Calculated properties

Within r2SCAN, HfRh6Ga in P4/mmm is found to have a density of states within about 0.4 eV of the Fermi energy of 0.805 states/eV per atom.
Within PBEsol, Rb2NaIrBr6 in P-3m1 is found to have a me* of 0.93 m₀.
When Ag3Sb (phase not stated) is measured, the band gap is 0 eV (metallic, no gap). Ag3Sb in P63/mmc was studied in HSE06, where its calculated bandgap energy equals 0.00 eV.
The (110) surface plane of barium hexafluorosilicate (BaSiF6) in Fm-3m (12.1 Å film) was studied in HSE06, where its mean distance to the closest neighbouring atom equals 1.791 Å, its height difference between the highest and lowest nuclei in the film equals 11.38 Å and its separation of the closest pair of atoms equals 1.626 Å.
Al on the Ga site (site 2 of 3) in Y2RuNi3Ga4 in P-4m2 (1 in 16) was studied in r2SCAN, where its density of states within about 0.4 eV of the Fermi energy equals 0.554 states/eV per atom.
Within PBEsol, a neutral Sr-on-Gd antisite in Sr2GdRuO6 in P21/c (40-atom cell, from the pure elements) (remark: not the ground state) is found to have an energy of formation of 3.04 eV.
Within r2SCAN, In on the Al site in CrAlF6 in P-31c (1 in 6) is found to have a net spin magnetisation per cell of 18 μB and a maximum site-projected spin moment of 2.531 μB.
The neutral Ru vacancy (next to 9 Al, 4 Ni and 1 Ru) in Ru3NiAl6 in Amm2 (30-atom cell) was studied in HSE06, where its density of states within about 0.4 eV of the Fermi energy equals 0.206 states/eV per atom.
Within r2SCAN+D3(BJ), Pb on the In site (site 1 of 4) in ordered InSe0.75S0.25 in R3m (1 in 16) is found to have an a-axis lattice constant of 4.006 Å, a lattice parameter c of 50.30 Å, an average distance from the impurity site to the 4 nearest atoms of 2.850 Å and a relative variation of the volume per atom of 1.378 %.
Within LDA, the (100) surface plane of indium bismuthide (InBi) in I4/m (12.0 Å film) is found to have a surface energy σ of 0.39 J/m^2.
triuranium octoxide (U3O8) in P-31m was studied in OFR2, where its maximum site-projected spin moment equals 1.034 μB.
Ta3WCo6 in P1 was studied in HSE06, where its calculated bandgap energy equals 0.00 eV.
Within HSE06, PtBrCl2 in C2/c is found to have a calculated bandgap energy of 1.91 eV.
Within BEEF-vdW, a neutral Ga-on-In antisite (site 2 of 2) in In3GaAl4N8 in P-4 (32-atom cell, from the pure elements) (remark: doubtful: it includes the strain energy of another functional's geometry) is found to have an energy of formation of -1.29 eV.
Within r2SCAN+SOC, a neutral C antisite on the N site (site 3 of 3) in Hf4ZrC2N3 in I4mm (50-atom cell) is found to have a density of states within about 0.4 eV of the Fermi energy of 0.234 states/eV per atom.
Within RS-DDH, the neutral Nb vacancy in BaSnNb2O8 in P-1 (36-atom cell) is found to have a calculated width of the largest electronic gap close to EF of 3.712 eV, a calculated energy gap between occupied and unoccupied states of 3.712 eV, a net spin magnetisation per cell of 1 μB and a maximum site-projected spin moment of 0.326 μB.
The (001) surface plane of ScAsSe in Pnma (4.5 Å film) was studied in r2SCAN, where its calculated bandgap energy equals 0.47 eV.
Within PBEsol, the (010) surface of PtPd5 in C2/m (16.5 Å film) is found to have a calculated bandgap energy of 0.00 eV.
Within MS1, Be substituting for Al (site 1 of 2) in In3Ga3Al2As8 in Cm (1 in 6) (remark: doubtful: it includes the strain energy of another functional's geometry) is found to have a ΔE_sub of 1.41 eV.
Within HSE06, Ba3LaRuZnO8 in Amm2 is found to have a calculated bandgap energy of 2.55 eV.
W on the Nb site in PdNb2S6 in C2/m (1 in 6) was studied in HSE06+D3(BJ) (remark: doubtful: it includes the strain energy of another functional's geometry), where its ΔE_sub equals 1.86 eV.
Zr on the Ti site in BaSrTiSe4 in P21/m (1 in 4) was studied in HSE06, where its calculated width of the largest electronic gap close to EF equals 2.689 eV and its calculated energy gap between occupied and unoccupied states equals 2.689 eV.
In on the Sn site (6-fold site) in CaSn2 in R-3m (6.25% In) was studied in r2SCAN, where its a-axis lattice constant equals 4.500 Å, its lattice parameter c equals 31.56 Å, its average distance from the impurity site to the 6 nearest atoms equals 3.020 Å and its relative variation of the volume per atom equals -0.306 %.
In4AlGa3N2As6 in Cm was studied in PET-OMat-S (machine-learned potential), where its heat of formation equals -0.19 eV/atom.
Within r2SCAN+rVV10, the neutral In vacancy (site 4 of 5) in In5AlN5As in P3m1 (36-atom cell, from the pure elements) (remark: doubtful: a label or description may not fit the structure that was computed) is found to have an energy of formation of -0.57 eV.
In the lab, undoped Pb0.8Sn0.2S (alloy, Pnma) shows a band gap of 1.22 eV (295 K, diffuse reflectance). Within SCAN+rVV10, a neutral Sn antisite on the Pb site (site 1 of 2) in Pb4SnS5 in C2/m (30-atom cell) is found to have a calculated width of the largest electronic gap close to EF of 0.425 eV and a calculated energy gap between occupied and unoccupied states of 0.425 eV.
P substituting for Te (site 2 of 7) in Sn3Ge5SeTe7 in P1 (1 in 14) was studied in LDA (remark: doubtful), where its ΔE_sub equals 0.48 eV.
Experimentally, BeO (P63mc) has a refractive index of 1.724 (at 589 nm). Within PBEsol+D3(BJ), bromellite (beryllium oxide) is found to have an optical absorption threshold at 10 per micron of 7.747 eV, an optical reflectivity at a wavelength of 589 nm of 7.621 %, a real refractive index (589 nm) of 1.763, a k (589 nm) of 0.000, a real refractive index (193 nm) of 1.951 and a k (193 nm) of 0.000.
Pb on the Mg site in SrMg2Rh2 in I4/mmm (1 in 10) was studied in HSE06, where its ΔE_sub equals -0.51 eV.
The (0001) surface of Rh2In3 in P-3m1 (21.9 Å film) was studied in HSEsol, where its density of states within about 0.2 eV of the Fermi energy equals 0.430 states/eV per atom.
ordered La2S0.5Se2.5 in Immm was studied in PBEsol, where its G_VRH equals 21.56 GPa, its Hill-averaged Young's modulus equals 57.24 GPa, its Poisson's ratio (Voigt–Reuss–Hill average) equals 0.328, its longitudinal sound speed in the polycrystalline material equals 3.951 km/s and its aggregate shear-wave velocity VS equals 2.001 km/s.
Experiment gives bulk ZnSe0.5Te0.5 (alloy, F-43m) a band gap of 2.3 eV. The (110) surface plane of ordered ZnSe0.5Te0.5 in I-42d (18.6 Å film) was studied in HSE06, where its calculated bandgap energy equals 2.45 eV.